First-principles data

When unstrained Pb2FeTaO6 (alloy, R3m) is measured, the ordered moment is 3.08 μB (for Fe, 10 K, neutron powder diffraction). According to PBEsol, orthorhombic Pb2FeTaO6 in No. 25 ((010)-plane biaxial strain: +2%) (remark: not the ground state) has a density of states within about 0.2 eV of the Fermi level of 0.181 states/eV per atom, a spin polarisation near the Fermi level of -50.53 % and a largest spin moment on one atom of 3.669 μB.